Computed values

rev-vdW-DF2 run on BN (P-6m2) finished: a = 2.512 angstrom, c = 6.514 angstrom, density ρ = 2.315 g/cm^3, average nearest-neighbour interatomic distance = 1.450 angstrom [experimental value: a = 2.504, c = 6.674 Å (α-BN, graphite type); BN (cubic, zincblende, F-43m): density 3.48 g/cm³ (theoretical density)]
PBEsol run on TiNb3CN3 (P4/mmm), ε_biax = -1% in the (001) plane finished: atomic volume = 10 Å3/atom
MACE-MPA-0 (machine-learned potential) run on Nb3PtSi4 (Pm) finished: min. optical phonon freq. at Γ (imag. as negative) = 66.81 cm^-1
PBEsol run on Sn2GeSiO8 (Cmmm) finished: atomic volume = 10 Å3/atom
MACE-MPA-0 (machine-learned potential) run on BeZn3Te4 (Cm), Cm chemical order, 46% hetero-pairs finished: energy measured from that of the Cm ordering with an unlike-pair fraction of 42% = -4.206 meV/atom
B3LYP run on lanthanum oxysulfide (La2O2S) (P-3m1), in the Ho2O2S lattice finished: theoretical smallest valence-to-conduction band gap at the same k-point = 5.040 eV
PBEsol run on AlB2N2P (Cm), in the GaB2N2P lattice finished: hole effective mass (harmonic mean over directions) = 0.498 m_e
PBE run on O3-NaScO2, -2.4% uniaxial deformation along [0001] finished: theoretical smallest valence-to-conduction band gap at the same k-point = 4.609 eV
r2SCAN+D3(BJ) run on chalcopyrite lithium thioindate finished: theoretical band gap = 2.7 eV [experimental value: LiInS2 (Pna21): band gap 3.56 eV (295 K, optical transmittance)]
HSE06@PBE run on CsYHgSe3 (Cmcm), +2% (001) biaxial strain, out-of-plane dimension fixed finished: theoretical band gap = 2.3 eV [experimental value: unstrained CsYHgSe3 (Cmcm): band gap 2.54 eV (single crystal, (001) face, single-crystal optical absorption)]
revTPSS run on PbCdTe2 (P-6m2), at 3 gigapascals finished: electronic DOS in a window of about ±0.2 eV centered on the Fermi energy = 0.471 states/eV per atom
PBEsol run on ordered Hf0.5Ti0.5O2 (P2_1/m), +1.2% uniaxial deformation along [010] finished: atomic volume = 11 Å3/atom
SevenNet-0+D3(BJ) (machine-learned potential) run on SnHf2SiO8 (Pm) finished: atomic volume = 11 Å3/atom
rev-vdW-DF2 run on ordered W0.2Mo0.8 (Fmmm) finished: electronic DOS in a window of about ±0.2 eV centered on the Fermi energy = 0.595 states/eV per atom
LDA run on La2ScAlO6 (R-3) finished: theoretical band gap = 4.4 eV
PBEsol run on body-centered tetragonal lithium boron nitride finished: ΔEf = -0.9 eV/atom [experimental value: Li3BN2 (P42/mnm): formation enthalpy -534.5 kJ/mol (high-temperature oxide melt drop solution calorimetry)]
PBEsol run on WHf2SiO8 (Pm), at 4.5 GPa finished: electronic DOS in a window of about ±0.4 eV centered on the Fermi energy = 0.229 states/eV per atom
HSE06@PBE run on Sr6N2PSb (P4/mmm) finished: theoretical band gap = 1.3 eV
r2SCAN run on SbNbO4 (P2_1/c) finished: min. optical phonon freq. at Γ (imag. as negative) = 47.40 cm^-1, mean clamped-ion dielectric constant = 5.222, polarization-averaged long-wavelength refractive index = 2.285 [experimental value: SbNbO4 (stibiocolumbite, Pna21): refractive index 2.4588 (at 589 nm, greatest principal value, natural mineral, may contain Ta)]
PBE0@PBE run on Ca2ZnO2Cl2 (I4/mmm), at 10 GPa finished: theoretical smallest valence-to-conduction band gap at the same k-point = 6.257 eV
PBE run on MgHg2ZnO4 (Pmmm) finished: atomic volume = 13 Å3/atom
PBE run on Ba2TiRuO6 (Amm2), ε_biax = +1.5% in the (001) plane finished: spin polarisation near the Fermi level = 19.35 %, strain energy = 5.403 meV/atom, mean in-plane stress (negative in compression) = 4.429 GPa
LDA run on hafnium carbide (HfC) (P3m1) finished: ΔEf = 0.4 eV/atom [experimental value: HfC (Fm-3m): formation enthalpy -230.1 kJ/mol, or -1.192 eV/atom (298 K)]
r2SCAN run on Cu2SeTe (P-6m2), -1.6% uniaxial strain along [0001] finished: atomic volume = 19 Å3/atom